Computed values

Formula	Symmetry	Case	Functional	Result	experiment
ordered Na$_{0.5}$Li$_{1.5}$Te	Pn-3m, no. 224	-	DFT-PBEsol	hole effective mass (harmonic mean over directions) 0.509 m_e; G$_H$ 13.60 GPa; E$_{Hill}$ 34.53 GPa; highest Γ-point phonon frequency of the simulation cell 341.6 1/cm; mixing enthalpy with respect to Fm-3m Li$_2$Te and Fm-3m Na$_2$Te 48.26 meV/atom; Hill-averaged Poisson ratio 0.270	-
zinc-blende InP	F-43m	at 6 GPa	DFT-PBEsol	hole effective mass (harmonic mean over directions) 0.158 m_e; G$_H$ 31.07 GPa; E$_{Hill}$ 83.92 GPa; elastic stiffness coefficient c$_{11}$ 118.8 GPa; elastic stiffness coefficient c$_{12}$ 80.85 GPa	InP (F-43m) at ambient pressure: hole mass 0.6 m_e (300 K), shear modulus 33 GPa, C11 102.2 GPa (single crystal, 298 K), C12 56.1 GPa; InP (zincblende, F-43m) at ambient pressure: Young's modulus 92 GPa (single crystal, 300 K, any direction within (111) plane, derived from measured elastic constants, ultrasound velocity)